DFT results

DFT (LDA) run on wurtzite Al0.75Sc0.25N containing 12.5 at.% indium relative to total cations, unstressed, disorder represented by a single Al30Sc12In6N48 quasirandom cell (remark: not checked against measurements) finished: a-axis length = 3.244 angstrom, c-axis length = 5.063 angstrom
r²SCAN+rVV10 run on bulk rock-salt TiC, mechanically free (remark: not checked against measurements) finished: lattice constant a = 4.319 Å
DFT (PBEsol) run on wurtzite Al0.75Sc0.25N:Ti with 12.5% cation-site substitution and 4.17% of cation sites vacant for charge compensation, unstressed, disorder represented by a single Al28Sc12Ti6N48 quasirandom cell (remark: not checked against measurements) finished: a-axis length = 3.321 angstrom, c-axis length = 4.685 angstrom
DFT (r2SCAN) run on trigonal Ga2BaH2 [P-3m1, #164] finished: unit cell dimension a = 4.516 angstrom, unit cell dimension c = 4.959 angstrom; vs expt.: a = 4.529, c = 4.899 Å (diffraction)
DFT (LDA) run on orthorhombic Pca2_1 HfO2 with La and Sc on 3.12% and 3.12% of the cation sites and compensating V_O on 1.56% of the O sites, unstressed, disorder represented by a single Hf30LaScO63 quasirandom cell (remark: not checked against measurements) finished: a-axis length = 5.191 angstrom, b-axis length = 4.983 angstrom, c-axis length = 5.020 angstrom
DFT (PBEsol) run on gadolinium-doped zinc blende Al0.75Sc0.25N, 12.5 at.% on the cation sublattice, unstressed, disorder represented by a single Al30Sc12Gd6N48 quasirandom cell (remark: not checked against measurements) finished: a-axis length = 4.602 angstrom
DFT (r2SCAN) run on wurtzite AlN containing 16.7 at.% indium relative to total cations, (0001) film, εxx = εyy = +2%, single SQS cell (Al40In8N48) (remark: not checked against measurements) finished: a-axis length = 3.240 angstrom, c-axis length = 5.047 angstrom
DFT (PBEsol) run on wurtzite GaN containing 4.17 at.% yttrium relative to total cations, unstressed, disorder represented by a single Ga46Y2N48 quasirandom cell (remark: not checked against measurements) finished: a-axis length = 3.207 angstrom, c-axis length = 5.208 angstrom